Simulation summary

Q: What does PBE+D3 give for Y5Si3 (P63/mcm)?
A: The volume is 23.8 Å³/atom.

Task: estimate the PBE0 result for tetragonal Sn2ZnK2Se6 (P4/ncc, no. 130).
Answer: volume 31.6 Å³/atom
In experiments on Sn2ZnK2Se6 (P4/ncc), the volume is 29.55 Å³/atom (293 K, diffraction).

Q: What does r2SCAN0 give for aluminium arsenide?
A: The volume is 22.6 Å³/atom.
As measured, AlAs (F-43m) has a volume of 22.67 Å³/atom (diffraction).

Task: estimate the PBE result for monoclinic strontium yttrium tantalate (P21/c, no. 14).
Answer: volume 14.4 Å³/atom
As measured, it has a volume of 14.04 Å³/atom (293 K, diffraction).